Computed values

TiPdNiAl (F-43m, No. 216), Ti_{Ni}⁰, 32-atom supercell
functional: PBEsol+SOC
DOS near E_F (about ±0.4 eV): 0.838 states/eV per atom
total magnetic moment per cell: 0.006 μB
highest spin magnetic moment among all atomic sites: 0.002 μB

Pt2NiGa (P4/mmm, No. 123), Pt_{Ga}⁰, 32-atom supercell, referenced to the pure elements
functional: MACE-MPA-0 (machine-learned potential)
defect formation energy: 1.77 eV

Co2Pt2NiAl (C2/m, No. 12)
functional: r2SCAN meta-GGA
volume per atom: 13.0 Å^3/atom

CaAgZnSi2 (I-4m2, No. 119), Si_{Zn}⁰, 25-atom supercell, referenced to the pure elements
functional: DFT (PBEsol)
defect formation energy: 0.94 eV

Pb4SnSe2Te3 (C2/m), Bi substituting for Te (site 2 of 2), 1 in 9
functional: MS-PBEl
theoretical HOMO-LUMO gap: 0.000 eV

LaVO4 (I41/a), (001) surface, 5.9 Å film
functional: HISS+SOC
theoretical electronic band gap: 5.72 eV
measured: bulk LaVO4 (monoclinic monazite, P21/c): band gap 3.4 eV (powder, 300 K, diffuse reflectance)

BaYCo4P4 (P4/mmm, No. 123), (101)-oriented surface, slab thickness = 7.0 Å
functional: r2SCAN meta-GGA
surface energy σ: 1.21 J m-2

CdHg2Zn3S6 (P3m1, No. 156), Cd_{i}⁰, 48-atom supercell, referenced to the pure elements
functional: r2SCAN meta-GGA
defect formation energy: 0.85 eV

W3VS5Se3 (P3m1, No. 156), Va_{W}⁰ (site 2 of 3), 36-atom supercell
functional: r2SCAN+D3(BJ)
average outward relaxation of the first-neighbor shell around the defect: 0.031 Å
largest host-atom relaxation distance: 0.321 Å

LiSrAs (Pnma), (010) surface, 4.5 Å film
functional: MACE-MPA-0 (machine-learned potential)
surface energy σ: 0.67 J m-2

layered LiCrO2 (R-3m), F substituting for O, 1 in 14
functional: mBJ
remark: not the ground state
total magnetic moment per cell: 20 μB
highest spin magnetic moment among all atomic sites: 2.710 μB

CePd2Si2 (I4/mmm), (100) surface, 8.3 Å film
functional: PBEsol+SOC
surface energy σ: 1.71 J m-2

MgCd3Hg2S6 (Cm, No. 8), Au_{Hg} (site 1 of 2), 1/6 substitution
functional: DFT-LDA
remark: doubtful: it includes the strain energy of another functional's geometry
ΔE_sub: 1.43 eV

Hf2Nb2In (I4/mmm, No. 139), Al_{In}, 1/5 substitution
functional: r2SCAN meta-GGA
DOS near E_F (about ±0.4 eV): 0.847 states/eV per atom

MgCdHg3Te5 (Imm2, No. 44)
functional: DFT (PBEsol)
lowest optical-branch frequency at the BZ center (negative for an imaginary mode): 20.84 cm-1

YPt2Ni3 (P6/mmm)
functional: r2SCAN meta-GGA
DOS near E_F (about ±0.4 eV): 0.784 states/eV per atom